Within DFT (r2SCAN), orthorhombic ordered GeS0.5Se0.5 (Amm2, no. 38) is found to have a calculated band gap of 0.87 eV. Measurements on GeS0.5Se0.5 (alloy, Pnma) find a band gap of 1.28 eV (optical absorption).